Simulation summary

formula & space group & case & functional & result & experiment \\
\hline
Ag2PtPd & P4/mmm & - & r2SCAN+rVV10 & volume 15.9 Å³/atom & - \\
Mg$_2$PN$_3$ & Cmc2$_1$ & biaxially strained by +2% in the (100) plane & r2SCAN & lattice constant a 9.603 Å; lattice constant b 5.766 Å; lattice constant c 4.802 Å; density 3.038 g/cm³; mean distance to the nearest neighbour 1.784 Å; shortest distance from Mg to its first shell of neighbours 2.069 Å & Mg2PN3 (Cmc21): a = 9.705 Å (powder X-ray diffraction, on the paper's own axes) \\
CsK$_3$Au$_2$Bi$_2$ intermetallic & Pm & - & r2SCAN & volume 37.9 Å³/atom & - \\
Zr$_6$WPt intermetallic & I4/mmm & 3 GPa & r2SCAN & change in volume -2.431 % & - \\